Calculated properties

compound, space group, case, method, result, lab value
MgZn2HgS4, I-4, -, GW (G0W0@HSE06), calculated E_g 3.1 eV, -
tetragonal Ag4MoTe4, #121, -, r²SCAN, volumetric mass density 6.428 g/cc; mean NN distance 2.726 Å; length of lattice vector a 6.492 Å; length of lattice vector c 12.72 Å; mean Mo-site bond distance (CN = 4) 2.694 Å, -
cubic calcium scandium oxide, #227, -, GGA-PBEsol, volume 13 Å³ per atom, CaSc2O4 (Pnma): volume = 12.20 Å³/atom (diffraction)
triclinic C6H14F2N2O10Sn2, #2, pressure: 1 GPa, r²SCAN+rVV10, volume 9 Å³ per atom, C6H14F2N2O10Sn2 (P-1) at ambient pressure: volume = 9.83 Å³/atom (diffraction)